- SiO<sub>2</sub> (Cc): SCAN+rVV10 theoretical minimum direct energy gap 6.074 eV; vs measured: SiO2 (P42/mnm): optical gap = 8.75 eV (single crystal, 290 K, optical absorption threshold)
- B<sub>2</sub>Al<sub>5</sub>P<sub>7</sub> (R3m), at 2 GPa: TPSS theoretical minimum direct energy gap 1.360 eV
- AgCd<sub>2</sub>GaSe<sub>4</sub> (Cm), +2% biaxial strain in (010), no Poisson relaxation: HSE06 theoretical minimum direct energy gap 0.580 eV; vs measured: unstrained AgCd2GaSe4 (Pmn21): band gap = 1.7 eV (293 K, optical absorption edge)
- In<sub>5</sub>AlP<sub>5</sub>Sb (Pmm2), uniaxial strain ∥ [100]: +2%: LDA (remark: doubtful: the gap is so narrow that the bands may be crossed or inverted) theoretical minimum direct energy gap 0.112 eV